Computed values

In experiments on Ti3Ag (P4/mmm), the volume is 17.31 Å³/atom (diffraction). When tetragonal Ti<sub>3</sub>Ag in I4/mmm is calculated with r2SCAN, the cell volume per atom is 17 A^3/atom.
When VB2 (P6/mmm) is measured, the volume is 7.93 Å³/atom (295 K, diffraction). We ran r2SCAN on AlB2-type VB2 in P6/mmm and found that its cell volume per atom is 8 A^3/atom.